Simulation summary

crystal	symmetry	method	remark	enthalpy of formation [eV/atom]	observed
rock-salt PbSe	-	SCAN	doubtful: it includes the strain energy of another functional's geometry	-0.57	formation enthalpy -24.6 kcal/mol (298 K)
ordered Hf₀.₅Ti₀.₅O₂	P2/c	r2SCAN	doubtful: it includes the strain energy of another functional's geometry	-3.61	HfTiO4 (orthorhombic alpha-PbO2 type, disordered, Pbcn): formation enthalpy -2034 kJ/mol (powder, 298 K, oxide-melt solution calorimetry with tabulated oxide enthalpies)
BaSrTi₂O₆	Amm2	PBE	-	-3.12	-
SiGe3O8	P-4m2	PBE	-	-1.81	-
BaTeS2	P-421m	PBEsol	-	-1.15	-
Lu₂Y₂N₃F₃	Pm	PET-MAD-S 1.6 (machine-learned potential)	-	-2.79	-
PtAuSn₈	C222	r2SCAN	-	-0.09	-
Li₂Pt	P6/mmm	PBEsol	-	-0.49	-
MgBe₃O₄	Cm	r2SCAN	doubtful: it includes the strain energy of another functional's geometry	-2.85	-
Cd₂Mg₃Hg₅S₈TeSe	Pm	MACE-MPA-0 (machine-learned potential)	-	-0.58	-
KAgSb2S4	C2	MACE-MPA-0 (machine-learned potential)	-	-0.45	-
Ga₄AlP₄N	Cm	SevenNet-0 (machine-learned potential)	-	-0.36	-